{"compound": "rhombohedral Sr4N2HI", "space_group": "R-3m", "method": "HSE06", "remark": "without LO-TO splitting", "top optical phonon [cm⁻¹]": 750}
{"compound": "tetragonal Ca2ZnAuN", "space_group": "P4/mmm", "method": "r2SCAN+rVV10", "density of states within about 0.2 eV of the Fermi level [states/eV per atom]": 0.494}
{"compound": "tetragonal AgCu5", "space_group": "P4/mmm", "method": "PET-OMAD-S (machine-learned potential)", "bulk modulus [GPa]": 145}
{"compound": "hexagonal Al4SiC4", "system": "+3% uniaxial strain along [1-100], other dimensions held", "method": "MS2", "calculated band gap [eV]": 1.1, "measured": "unstrained Al4SiC4 (hexagonal, P63mc): band gap = 2.4 eV (single crystal, UV-Vis-NIR transmittance)"}
{"compound": "tetragonal InAl2P3", "space_group": "I-4m2", "method": "GFN1-xTB (tight binding)", "volume [Å³ per atom]": 23}
{"compound": "TaMnRh2", "space_group": "P4/mmm", "method": "HSE06", "remark": "doubtful: it relaxed to a cell whose proportions differ from the given one's by over 8%", "density of states within about 0.4 eV of the Fermi level [states/eV per atom]": 0.355, "spin polarisation near the Fermi level [%]": -67.51, "largest spin moment on one atom [μB]": 4.158}
{"compound": "SrAg2Se2", "space_group": "I4/mmm", "method": "PBEsol", "energy of formation [eV per atom]": -0.8}
{"compound": "tetragonal BaLiIn3", "space_group": "I-4m2", "method": "PBEsol", "density of states within about 0.2 eV of the Fermi level [states/eV per atom]": 0.430, "shear modulus (Hill average) [GPa]": 23.77, "Young's modulus (Hill average) [GPa]": 58.52, "elastic constant C11 [GPa]": 68.93, "elastic constant C12 [GPa]": 12.72, "elastic constant C13 [GPa]": 24.66}